According to hybrid DFT (HSE06), scheelite-type HfGeO4 (+2.4% biaxial strain in the (001) plane, other dimensions held) has a theoretical lowest direct band-gap energy E_dir of 5.829 eV.

At the DFT (PBEsol) level, Na2InLaIBr5 (P1) shows a theoretical lowest direct band-gap energy E_dir of 2.703 eV.

According to B3PW91, Ba3SrAg4Se6 (Cm, monoclinic) (-1.5% biaxial strain in the (100) plane, other dimensions held) has a theoretical lowest direct band-gap energy E_dir of 2.364 eV.

At the hybrid DFT (HSE06) level, Sc2O2Se (P-3m1, trigonal) (-1% uniaxial strain along [0001]) shows a theoretical lowest direct band-gap energy E_dir of 3.006 eV, an elastic strain energy of 0.949 meV/atom and a uniaxial stress (tension positive) of -1.994 GPa.

According to r2SCAN0, NaAlPH (P63mc) has a theoretical lowest direct band-gap energy E_dir of 4.727 eV.

At the DFT (PBEsol) level, ScIn2AlN4 (Amm2, orthorhombic) shows a theoretical lowest direct band-gap energy E_dir of 1.305 eV.

At the HISS level, PbAg2SiS3Se (P1, triclinic) shows a theoretical lowest direct band-gap energy E_dir of 2.822 eV, an orientationally averaged effective hole mass (harmonic average) of 0.602 m_e, a GH of 12.58 GPa, a Hill Young's modulus EH of 33.85 GPa, a Poisson's ratio (Voigt–Reuss–Hill average) of 0.346 and a longitudinal sound speed in the polycrystalline material of 3.110 km/s.

According to PBEsol0, Rb2PoI6 (I4/m) has a theoretical lowest direct band-gap energy E_dir of 3.234 eV.

According to DD-r2SCANH, SrCO3 (C2/m) has a theoretical lowest direct band-gap energy E_dir of 8.306 eV.

According to MGGAC, SrCaAl4O8 (F-43m, cubic) has a theoretical lowest direct band-gap energy E_dir of 5.088 eV.

At the HSE06+D3(BJ) level, Sr3Bi2O4Te2 (R-3m, rhombohedral) shows a theoretical lowest direct band-gap energy E_dir of 2.128 eV, an orientationally averaged effective hole mass (harmonic average) of 0.246 m_e, a GH of 30.46 GPa, a Hill Young's modulus EH of 78.87 GPa, an elastic stiffness coefficient c11 of 120.3 GPa and an elastic stiffness coefficient c12 of 61.70 GPa.

According to r2SCAN+D3(BJ), C2HgN2S2 (C2/m, monoclinic) (at 2 GPa) has a theoretical lowest direct band-gap energy E_dir of 2.666 eV.

According to hybrid DFT (HSE06), SnZrSe4 (I-4, tetragonal) has a theoretical lowest direct band-gap energy E_dir of 1.929 eV.

According to r2SCAN+D3(BJ)-ATM, Mg2Zn2OTe3 (Cm) has a theoretical lowest direct band-gap energy E_dir of 0.383 eV.

According to DD-RSH-CAM, CaCdOS (P63mc) (on the lattice of CaCdOSe) has a theoretical lowest direct band-gap energy E_dir of 3.429 eV.

At the hybrid DFT (HSE06) level, Cs2K3NaH4Cl2 (C2, monoclinic) shows a theoretical lowest direct band-gap energy E_dir of 3.432 eV.

According to evGW0@PBEsol, MgCd5S4Se2 (Cm) has a theoretical lowest direct band-gap energy E_dir of 2.154 eV.

At the DD-PBE0 level, ordered BaS0.2Se0.8 (Immm, orthorhombic) shows a theoretical lowest direct band-gap energy E_dir of 3.399 eV.

According to HISS, ordered Ga0.8Al0.2N (I-4, tetragonal) has a theoretical lowest direct band-gap energy E_dir of 4.544 eV, an orientationally averaged effective hole mass (harmonic average) of 0.503 m_e, a GH of 127.4 GPa, a Hill Young's modulus EH of 320.0 GPa, an elastic stiffness coefficient c11 of 356.6 GPa and an elastic stiffness coefficient c12 of 130.0 GPa. Experiment gives Ga0.8Al0.2N (alloy, P63mc) an optical gap of 3.88 eV (film, n-type, on sapphire, from transmission cut-off near 320 nm, nominal composition, optical transmission).

At the GW (G₀W₀@r2SCAN) level, GaAlN2 (P-4m2) (-0.8% biaxial strain in the (001) plane) (remark: doubtful: the differences between the cells may be largely numerical noise or rounding) shows a theoretical lowest direct band-gap energy E_dir of 4.480 eV.

At the hybrid DFT (HSE06) level, TiPtSi (F-43m, cubic) (+1% biaxial strain in the (001) plane, other dimensions held) shows a theoretical lowest direct band-gap energy E_dir of 2.575 eV.

At the CAM-B3LYP level, anatase-type ZrO2 (+2.4% biaxial strain in the (110) plane) shows a theoretical lowest direct band-gap energy E_dir of 8.921 eV. Experimentally, unstrained ZrO2 (monoclinic, P21/c) has a smallest direct gap of 5.3 eV (electron energy loss spectroscopy).

According to hybrid DFT (HSE06), RbLiTeBr6 (P312, trigonal) (on the lattice of RbLiTeCl6) has a theoretical lowest direct band-gap energy E_dir of 3.230 eV.

At the MS2 level, half-Heusler TiPtGe (F-43m, cubic) (at 12 GPa) shows a theoretical lowest direct band-gap energy E_dir of 2.099 eV.